Calculations on tetragonal BeLiAs (space group P4/nmm) (+2% strain along [100], no Poisson relaxation) with LDA yield an electron effective mass of 0.32 m_e.

Calculations on Na3LiZn2S4 (space group Imm2) (+0.8% uniaxial strain along [100]) with GGA-PBEsol yield an energy relative to the unstrained cell of 0.283 meV/atom and a uniaxial stress, positive in tension of 0.632 GPa.

With GGA-PBE, we obtain for orthorhombic TaScGe4 (space group F222) a longest distance from Sc to its first shell of neighbours of 2.994 Å.

Calculations on Ag2Cu2Al3 (space group I4mm) (+1% biaxial strain in the (001) plane, other dimensions held) with GGA-PBEsol yield a theoretical band gap of 0.0 eV.

With GW (G0W0 from PBE), we obtain for trigonal Bi2Mg2Sr (space group P-3m1) a theoretical band gap of 1.0 eV.

With HSE06@PBE, we obtain for In2GaAlP4 (space group Cm) a theoretical smallest direct gap of 2.046 eV.

Calculations on tetragonal GaIn6P5As2 (space group I4mm) with PET-OMat-S (machine-learned potential) yield a volume of 22 Å³/atom.

With GGA-PBEsol, we obtain for cubic TaC (space group F-43m) a density of 11.64 g/cm³, a mean distance to the nearest neighbour of 2.076 Å, a lattice constant a of 4.793 Å and a shortest distance from Ta to another atom of 2.076 Å. In the lab, TaC (Fm-3m) shows a density of 14.48 g/cm³ (theoretical (fully dense)).

Calculations on orthorhombic Ta3NbO8 (space group Immm) with GGA-PBEsol yield a density of 9.049 g/cm³, a mean distance to the nearest neighbour of 2.010 Å, a lattice constant a of 5.741 Å, a lattice constant b of 6.986 Å, a lattice constant c of 6.989 Å and a mean distance from the Ta site to its 6 nearest neighbours of 2.040 Å.

Calculations on SnSiO4 (space group P2) (at 3 GPa) with revPBE+D3(BJ) yield a hole mass (harmonic mean over directions) of 2.204 m_e.

Calculations on monoclinic Mn7Li5O12 (space group C2) with PBE+U yield a volume of 10 Å³/atom.

Calculations on Ba3Mg2Hf3Sb10 (space group Amm2) with GGA-PBE yield a volume of 28 Å³/atom.

Calculations on monoclinic ZrSiO4 (space group P21/c) with r²SCAN yield a volume of 10 Å³/atom. In the lab, ZrSiO4 (I41/amd) shows a volume of 10.88 Å³/atom (diffraction).

Calculations on ScVGa2 (space group Pmmm) with MACE-MPA-0 (machine-learned potential) yield a formation energy of -0.3 eV/atom.

With SCAN, we obtain for CsCl-type AlCo (cell parameters taken from CoFe) a density of states within about 0.2 eV of the Fermi level of 0.384 states/eV per atom, a mean Fermi velocity of 3.357 10⁵ m/s and a largest spin moment on one atom of 0.153 μB.

Calculations on orthorhombic Mg4SSe2Te (space group Amm2) with LDA yield a hole mass (harmonic mean over directions) of 0.449 m_e, a shear modulus (Hill average) of 15.20 GPa, a Young's modulus (Hill average) of 41.31 GPa, a Poisson's ratio (Hill average) of 0.359 and a longitudinal speed of sound in a polycrystal of 4.580 km/s.

Calculations on monoclinic Zn4CdMg3O8 (space group Pm) with HSE06@PBE yield a theoretical band gap of 3.1 eV.

Calculations on monoclinic Zn7HgTe8 (space group Pm) (biaxial ε∥ = +3%, (010) plane) with Stillinger-Weber (force field) yield a volume of 30 Å³/atom.

Calculations on gamma-Si3N4 (space group Fd-3m) with GGA-PBEsol yield a lattice constant a of 7.746 Å, a density of 4.009 g/cm³, a mean distance to the nearest neighbour of 1.807 Å, a shortest distance from N to its first shell of neighbours of 1.777 Å and a longest distance from N to its first shell of neighbours of 1.881 Å. Experiment gives Si3N4 (Fd-3m) a = 7.732 Å (cubic spinel (c-Si3N4), 0 K, synchrotron x-ray powder diffraction) and a density of 4 g/cm³ (γ).

With r²SCAN, we obtain for zinc-blende InAs (space group F-43m) (-2% uniaxial strain along [001]) an energy relative to the unstrained cell of 1.749 meV/atom and a uniaxial stress, positive in tension of -0.961 GPa.

With PET-OMat-S (machine-learned potential), we obtain for YCuZn (space group Imm2) a shear modulus (Hill average) of 19.57 GPa, a Young's modulus (Hill average) of 53.67 GPa, a Poisson's ratio (Hill average) of 0.371, a longitudinal speed of sound in a polycrystal of 3.874 km/s, a transverse speed of sound in a polycrystal of 1.754 km/s and an elastic Debye temperature of 220.8 K.

With TPSS, we obtain for tetragonal Nb2ScKO6 (space group P4/mmm) a density of states within about 0.2 eV of the Fermi level of 0.491 states/eV per atom.

Calculations on CuPt-ordered Ga2AsSb (biaxial ε∥ = -1.5%, (0001) plane) with GGA-PBEsol yield a volume of 25 Å³/atom.

Calculations on monoclinic Al3InSb4 (space group Pm) (P = 0.5 GPa) with HSE06@PBE yield a theoretical smallest direct gap of 1.320 eV.